1. Sr2RuSnO6 in No. 12, (100) biaxial strain, ε = +2%: DFT-PBE density of states N(E) averaged over approximately E_F ± 0.2 eV 0.509 states/eV per atom, spin polarization near the Fermi level -99.89 %, maximum site-projected spin moment 1.403 μ_B, elastic strain energy 8.666 meV per atom, mean in-plane stress σ_∥ (positive = tensile) 5.308 GPa
2. K2CuMnF6 in P4mm: DFT-r2SCAN maximum site-projected spin moment 4.500 μ_B
3. Li2HfMoO6 in No. 146, -1% [0001] uniaxial strain: HSE06@PBE calculated E_gap 4.38 eV
4. SnSi3 in No. 31: GFN1-xTB (tight binding) (remark: without LO-TO splitting) ω_max(Γ) 478 cm-1
5. Mg4SSeTe2 in No. 111: r²SCAN0 calculated E_gap 3.58 eV
6. TiSiC2 in No. 186, (0001) biaxial strain, ε = +1.5%: DFT-PBEsol orientationally averaged effective hole mass (harmonic average) 0.743 m0, elastic strain energy 4.704 meV per atom, mean in-plane stress σ_∥ (positive = tensile) 4.641 GPa
7. Cd3F2Br4 in No. 139: DFT-PBEsol calculated E_gap 1.55 eV
8. ZrMoS4 in No. 8: r²SCAN+D3(BJ) density of states N(E) averaged over approximately E_F ± 0.2 eV 0.536 states/eV per atom
9. In3GaP4 in No. 38, (001) biaxial strain, ε = -1.5%: PET-MAD-S 1.6 (machine-learned potential) elastic strain energy 3.210 meV per atom, mean in-plane stress σ_∥ (positive = tensile) -1.432 GPa
10. orthorhombic GeS in No. 62: rev-vdW-DF2 calculated minimum direct energy gap 1.171 eV; vs experiment: smallest direct gap 1.6 eV (single crystal, room-temperature absorption)
11. CoNiTi2O6 in No. 146, +1.2% [0001] uniaxial strain: rigid-ion Morse (force field) (remark: not the ground state) mean atomic volume 10.6 Å³/atom
12. MgCdHgSe3 in P3m1: DFT-PBEsol (remark: doubtful: the gap is so narrow that the bands may be inverted) effective mass of electrons 0.03 m0
13. PbGe7 in No. 156: PET-OMAD-S (machine-learned potential) (remark: without LO-TO splitting) ω_max(Γ) 266 cm-1
14. Ga4P3As in No. 38: DFT (LDA) calculated E_gap 1.29 eV; vs experiment: GaP0.75As0.25 (alloy, F-43m): band gap 2.12 eV (300 K, indirect, single-crystal epitaxial film, optical measurement)
15. BaPbZr2O6 in No. 25, +1.6% [001] uniaxial strain: DFT-PBEsol unit cell dimension a 4.148 angstrom, b 8.290 angstrom, c 4.269 angstrom, mass density 7.046 g/cc, mean nearest-neighbour distance 2.173 angstrom, minimum first-shell distance around Zr 2.007 angstrom
16. Ga8Se5S3 in No. 8: HSE06@PBE calculated minimum direct energy gap 2.035 eV